Simulation summary

Task: estimate the r2SCAN result for wurtzite zinc telluride (-2.4% biaxial strain in the (10-10) plane, other dimensions held).
Answer: directionally averaged hole effective mass (harmonic mean) 0.303 m0, E_strain 13.41 meV/atom and mean in-plane normal stress in the tension-positive convention -3.188 GPa
As measured, unstrained ZnTe (zincblende, F-43m) has a hole mass of 0.65 m_e (300 K).

Task: estimate the r2SCAN+rVV10 result for WSe2 (tungsten diselenide) (Pa-3, cubic) (at 8 GPa).
Answer: mean atomic volume 18.8 A^3/atom
Experiment gives WSe2 (P63/mmc) at ambient pressure a volume of 20.15 Å³/atom (diffraction).

Task: estimate the r2SCAN+SOC result for Ag1 Cu3 Ru2 (Amm2, orthorhombic) (-1.5% uniaxial strain along [001]).
Answer: N(E) within ~0.2 eV of E_F 1.042 states/eV per atom, E_strain 1.444 meV/atom and uniaxial stress (tension positive) -2.330 GPa

Task: estimate the WC result for Cd1 Mn1 O3 (I4/mcm, tetragonal) (remark: not the ground state; doubtful: it includes the strain energy of another functional's geometry).
Answer: E_f -1.49 eV per atom